Computed values

Within PBE, zinc silicate-II is found to have a conduction-band effective mass of 0.33 m_e. Ni2CoFe (Pmm2, orthorhombic) (-2.4% isotropic strain within the (100) plane) was studied in PBEsol, where its density of states within about 0.4 eV of the Fermi energy equals 0.847 states/eV per atom, its spin polarization near EF equals -44.78 %, its maximum atom-resolved spin moment equals 2.712 Bohr magnetons, its strain energy Es equals 11.94 meV per atom and its average in-plane normal stress (+ tensile, − compressive) equals -7.842 GPa. ordered Sc0.25In0.25Al0.5N (I-4, tetragonal) was studied in r²SCAN, where its calculated band-gap energy equals 3.03 eV. Within vdW-DF-cx, Ge2SnTiO6 (P4/mmm, tetragonal) is found to have a conduction-band effective mass of 0.28 m_e. ordered Cd0.5Mg0.5S0.5Se0.5 (P3m1, trigonal) was studied in PBE+D4, where its directionally averaged hole effective mass (harmonic mean) equals 0.406 m_e. Within PBE, Zn2OSe (P-6m2, hexagonal) (under 6 GPa pressure) is found to have an a-axis lattice constant of 3.702 Å, a c of 17.27 Å, a crystal density of 5.488 g/cm^3, a mean nearest-neighbour distance of 2.188 Å and an average first-shell bond length around the Zn site of 2.270 Å. Within PW91, a two-dimensional crystal of bismuth telluride (isotropic in-plane strain of +2%) (remark: without LO-TO splitting) is found to have a highest optical phonon frequency at Γ of 136 cm⁻¹. Pd3Co3FeMn (Pmmm, orthorhombic) was studied in LDA, where its density of states within about 0.2 eV of the Fermi energy equals 1.272 states/eV per atom, its spin polarization near EF equals -2.87 % and its maximum atom-resolved spin moment equals 2.849 Bohr magnetons. SnZrPb2O6 (P4/mmm, tetragonal) was studied in LDA, where its ΔHf equals -2.26 eV atom⁻¹. Ca2TmMn4O8 (Amm2) was studied in PBE+U, where its volume per atom equals 13.8 Å³ per atom. Within PBEsol, ordered Ba0.5Sr0.5HfO3 (P4/mmm, tetragonal) (+2% isotropic strain within the (100) plane) is found to have a c of 8.414 Å, a crystal density of 7.774 g/cm^3, a mean nearest-neighbour distance of 2.239 Å, a smallest first-neighbour distance of hafnium of 2.045 Å, a longest Hf–X distance (X = first-shell neighbor) of 2.135 Å and a (100) out-of-plane strain of -0.841 %. Within Vashishta (force field), 4H-silicon carbide (under biaxial strain of +1.5% in the (0001) plane, other dimensions fixed) is found to have a strain energy Es of 7.537 meV per atom and an average in-plane normal stress (+ tensile, − compressive) of 7.341 GPa. Ti2TaMoSi4 (Pmm2) was studied in SevenNet-l3i5 (machine-learned potential), where its volume per atom equals 15.2 Å³ per atom. ordered Si0.5Ge0.5 (R-3m, rhombohedral) (+2% isotropic strain within the (10-10) plane) was studied in GFN1-xTB (tight binding), where its softest optical mode frequency at q = 0 (negative if unstable) equals 74.00 cm⁻¹. Within PBE0@PBE, a two-dimensional crystal of ordered In0.5Ga0.5S0.5Se0.5 (isotropic in-plane strain of -0.5%) is found to have a calculated band-gap energy of 3.23 eV. Within PBEsol, half-Heusler MgCuBi (F-43m) (+0.75% biaxial strain in the (110) plane) is found to have a softest optical mode frequency at q = 0 (negative if unstable) of 138.9 cm⁻¹. Within GLLB-SC, ferroelectric lithium tantalate (+3.6% isotropic strain within the (0001) plane) (remark: doubtful) is found to have a conduction-band effective mass of 1.30 m_e. Within PBE, InSc2YN4 (I4/mmm, tetragonal) is found to have a ΔHf of -1.48 eV atom⁻¹. elpasolite-type InAgCs2F6 (uniaxially strained by +3% along [001]) was studied in r²SCAN (remark: doubtful), where its directionally averaged hole effective mass (harmonic mean) equals 2.064 m_e. sodium chromite (C2/m, monoclinic) (-4.5% isotropic strain within the (001) plane) was studied in PBEsol (remark: doubtful), where its conduction-band effective mass equals 1.55 m_e. GeHf2N4 (P2_1/m, monoclinic) was studied in PET-MAD-S 1.6 (machine-learned potential) (remark: without LO-TO splitting), where its highest optical phonon frequency at Γ equals 903 cm⁻¹. Pb2TiSnO6 (P4mm) was studied in PBE, where its directionally averaged hole effective mass (harmonic mean) equals 0.665 m_e. InGa2AlO6 (Cm) (-0.8% biaxial strain in the (001) plane) was studied in HSE06@PBE, where its calculated smallest valence-to-conduction band gap at the same k-point equals 4.179 eV. copper dialuminide (I4/mmm, tetragonal) (+1.2% isotropic strain within the (001) plane) was studied in r²SCAN, where its volume per atom equals 14.4 Å³ per atom. Measurements on unstrained CuAl2 (I4/mcm) find a volume of 14.96 Å³/atom (diffraction). Within PBEsol, hexagonal lanthanum chloride (-2.4% isotropic strain within the (0001) plane) is found to have a strain energy Es of 4.822 meV per atom and an average in-plane normal stress (+ tensile, − compressive) of -1.163 GPa. TiC3O8 (C2/m, monoclinic) was studied in LAK, where its calculated smallest valence-to-conduction band gap at the same k-point equals 0.435 eV. Nb2Pd3Se8 (Pbam, orthorhombic) was studied in r²SCAN+rVV10 (remark: doubtful: it includes the strain energy of another functional's geometry), where its ΔHf equals -0.70 eV atom⁻¹. Zr2HfGeO8 (P-4m2, tetragonal) was studied in PBE, where its crystal density equals 6.903 g/cm^3, its mean nearest-neighbour distance equals 2.018 Å, its a-axis lattice constant equals 3.549 Å, its c equals 10.73 Å and its mean distance d_avg of the 4 nearest atoms from the Ge site equals 1.979 Å. Within r²SCAN, double perovskite strontium copper tellurate (+1.6% isotropic strain within the (001) plane) is found to have a (001) out-of-plane strain of -1.974 %. Within PBE+D3(BJ), ordered W0.5Mo0.5O2 (P-6m2, hexagonal) is found to have a conduction-band effective mass of 0.65 m_e. AlB3N3P (Imm2) (at 6 GPa) was studied in GW (G₀W₀@PBE), where its calculated smallest valence-to-conduction band gap at the same k-point equals 2.830 eV. SnAuZnLi (F-43m, cubic) (lattice fixed to that of LiScAuSn) was studied in r²SCAN, where its density of states within about 0.2 eV of the Fermi energy equals 0.239 states/eV per atom and its Fermi velocity averaged over the Fermi surface equals 10.94 10⁵ m/s.